DFT results

Compound  Symmetry  System  Method  Remark  Result  experimental value
Na$_{6}$In$_{2}$As$_{3}$P  Cm  -  r²SCAN+D4  -  reciprocal of the direction-averaged inverse hole effective mass 0.325 m₀  -
SrNb$_{2}$O$_{6}$  C2/m  -  r2SCAN  -  V/N 15 Å³/atom  SrNb2O6 (P21/c): volume 13.18 Å³/atom (diffraction)
PtPdSe$_{4}$  P2$_{1}$/c  biaxial ε$_{∥}$ = +3%, (001) plane  HSE06  -  calculated direct gap E$_{g}$,dir 1.201 eV  -
Ta7Pt  I4/mmm  -1.5% uniaxial strain along [100], other dimensions held  PBEsol  without LO-TO splitting  top zone-centre optical mode 196 cm^-1  -
Ga$_{4}$Se$_{2}$Te$_{3}$S  P1  -  PBEsol  doubtful  mean clamped-ion dielectric constant 9.648; directionally averaged long-wavelength refractive index 3.106  -
LaYFe$_{2}$Ge$_{2}$Si$_{4}$  Amm2  lattice parameters set to LaYRu$_{2}$Ge$_{2}$Si$_{4}$ values  r2SCAN  without LO-TO splitting  top zone-centre optical mode 375 cm^-1  -
Sn$_{2}$PbSiO$_{8}$  C2/m  -  AM05  doubtful: the gap is so narrow that the bands may be inverted  reciprocal of the direction-averaged inverse hole effective mass 1.621 m₀  -
Hf$_{3}$Nb$_{5}$Ru$_{4}$  I4/mmm  uniaxially strained by +1% along [001]  SevenNet-l3i5 (machine-learned potential)  without LO-TO splitting  top zone-centre optical mode 166 cm^-1  -
YScInN$_{3}$  I4mm  biaxial ε$_{∥}$ = +0.8%, (001) plane  HLE17  -  calculated direct gap E$_{g}$,dir 1.153 eV  -
Mo$_{4}$ZnSiC$_{2}$  P$\bar{6}$m2  lattice parameters set to Mo$_{4}$ZnGaC$_{2}$ values  optB88-vdW  doubtful: the average over energy may be far from the value at the Fermi level itself, and can even change the other way  average DOS within approximately ±0.2 eV of the Fermi level 0.498 states/eV per atom  -
ferroelectric orthorhombic HfO$_{2}$  -  uniaxially strained by -1.5% along [001]  HSE06  -  calculated band gap 6.1 eV  unstrained HfO2 (phase not stated): band gap 5.8 eV (approximate)
hcp Ga  P6$_{3}$/mmc  -  HSE06  -  calculated band gap 0.0 eV  Ga (phase not stated): band gap 0 eV (a metal, no gap)